DFT results

Ge3C (space group P2/m) (-1.2% biaxial strain in the (001) plane) was studied in DFT (LDA), where its mean density of states in a window of roughly ±0.2 eV centred on EF equals 0.148 states/eV per atom. A sheet of NbSe2 was studied in DFT-PBE, where its work function equals 5.5 eV. As measured, GaN (P63mc) has a volume of 11.52 Å³/atom (diffraction). wurtzite GaN was studied in r2SCAN+D3(BJ), where its atomic volume equals 11 Å³/atom. CdZnS2 (space group P-4m2) was studied in WC, where its calculated band gap equals 1.4 eV.